Calculated properties

According to DFT-r2SCAN, FeMnV₂ in Fm3̄m, cubic (remark: doubtful; without LO-TO splitting) has a highest phonon wavenumber at q = 0 (without LO–TO splitting) of 288 cm^-1.

At the PET-OMat-S (machine-learned potential) level, AlInAu₂Pd₂Ti₂ in P4̄m2, tetragonal (remark: without LO-TO splitting) shows a highest phonon wavenumber at q = 0 (without LO–TO splitting) of 255 cm^-1.

At the DFT-PBEsol level, CuLaSi in P6₃/mmc, hexagonal (remark: without LO-TO splitting) shows a highest phonon wavenumber at q = 0 (without LO–TO splitting) of 294 cm^-1.

At the MEAM (force field) level, Pd₅Co in P6̄2m, hexagonal (+1.5% biaxial strain in the (10-10) plane) (remark: without LO-TO splitting) shows a highest phonon wavenumber at q = 0 (without LO–TO splitting) of 236 cm^-1.

At the DFT-PBEsol level, lanthanum scandate in R3̄, rhombohedral (remark: without LO-TO splitting) shows a highest phonon wavenumber at q = 0 (without LO–TO splitting) of 586 cm^-1.

According to HSE12s, IrSrGe₂ in R3̄m, rhombohedral (remark: without LO-TO splitting) has a highest phonon wavenumber at q = 0 (without LO–TO splitting) of 203 cm^-1.

At the DFT (LDA) level, ordered PbGe₀.₂₅Sn₀.₇₅ in P2, monoclinic (remark: without LO-TO splitting) shows a highest phonon wavenumber at q = 0 (without LO–TO splitting) of 195 cm^-1.

In the lab, unstrained CdSe (zincblende, F-43m) shows a zone-centre TO phonon of 169 cm⁻¹ (300 K). According to N12, zincblende cadmium selenide (+3% uniaxial strain along [110], other dimensions held) (remark: without LO-TO splitting) has a highest phonon wavenumber at q = 0 (without LO–TO splitting) of 155 cm^-1.

At the MACE-MPA-0 (machine-learned potential) level, IrCuK₂H₆ in P3̄m1, trigonal (remark: without LO-TO splitting) shows a highest phonon wavenumber at q = 0 (without LO–TO splitting) of 1886 cm^-1.

According to PBEsol+D3, CaGeF₆ in R3̄m, rhombohedral (remark: without LO-TO splitting) has a highest phonon wavenumber at q = 0 (without LO–TO splitting) of 627 cm^-1.

At the DFT-r2SCAN level, Zn₄BeS₃Te₂ in R3m, rhombohedral (+2% biaxial strain in the (10-10) plane, other dimensions held) (remark: without LO-TO splitting) shows a highest phonon wavenumber at q = 0 (without LO–TO splitting) of 489 cm^-1.

Experimentally, unstrained ZrO2 (tetragonal, P42/nmc) has a highest zone-centre phonon of 648 cm⁻¹ (powder, Raman spectroscopy). At the r2SCAN+D3(BJ) level, tetragonal zirconia (+1.5% shear strain between [100] and [001]) (remark: without LO-TO splitting) shows a highest phonon wavenumber at q = 0 (without LO–TO splitting) of 656 cm^-1.

At the DFT-r2SCAN level, Sn₂Hf₂O in P4/mmm, tetragonal (remark: doubtful; without LO-TO splitting) shows a highest phonon wavenumber at q = 0 (without LO–TO splitting) of 482 cm^-1.

According to rev-vdW-DF2, GaAgCa₂ in Fm3̄m, cubic (remark: without LO-TO splitting) has a highest phonon wavenumber at q = 0 (without LO–TO splitting) of 192 cm^-1.

At the DFT-PBEsol level, Al₂IrW₃Ta₂ in P4mm, tetragonal (remark: without LO-TO splitting) shows a highest phonon wavenumber at q = 0 (without LO–TO splitting) of 348 cm^-1.

At the r2SCAN+rVV10 level, Sn₃NbS₈ in P3̄m1, trigonal (remark: without LO-TO splitting) shows a highest phonon wavenumber at q = 0 (without LO–TO splitting) of 341 cm^-1.

According to DFT-r2SCAN, Zn6SSeTe4 in P3m1 (remark: without LO-TO splitting) has a highest phonon wavenumber at q = 0 (without LO–TO splitting) of 311 cm^-1.

According to HISS, AlLaSeS in Pm, monoclinic (-1.6% biaxial strain in the (001) plane) (remark: without LO-TO splitting) has a highest phonon wavenumber at q = 0 (without LO–TO splitting) of 345 cm^-1.

At the MACE-MPA-0 (machine-learned potential) level, Pt₂HfSi₂ in I4/mmm, tetragonal (on the lattice of HfNi2Si2) (remark: without LO-TO splitting) shows a highest phonon wavenumber at q = 0 (without LO–TO splitting) of 729 cm^-1.

At the DFT-PBEsol level, MoPt2-type Pt₂V (-2.25% biaxial strain in the (010) plane, other dimensions held) (remark: without LO-TO splitting) shows a highest phonon wavenumber at q = 0 (without LO–TO splitting) of 259 cm^-1.

At the DFT-PBEsol level, AlYN₂ in P2/m, monoclinic (remark: without LO-TO splitting) shows a highest phonon wavenumber at q = 0 (without LO–TO splitting) of 741 cm^-1.

At the DFT-PBEsol level, CoCu₂SiS₄ in Pc, monoclinic (remark: not the ground state; without LO-TO splitting) shows a highest phonon wavenumber at q = 0 (without LO–TO splitting) of 486 cm^-1.

At the DFT-PBEsol level, Ga₃In₃As₂Sb₄ in P3m1, trigonal (remark: without LO-TO splitting) shows a highest phonon wavenumber at q = 0 (without LO–TO splitting) of 241 cm^-1.

At the PET-OMat-S (machine-learned potential) level, Na₆K₃As₂P in Immm, orthorhombic (+1.5% biaxial strain in the (010) plane) (remark: without LO-TO splitting) shows a highest phonon wavenumber at q = 0 (without LO–TO splitting) of 197 cm^-1.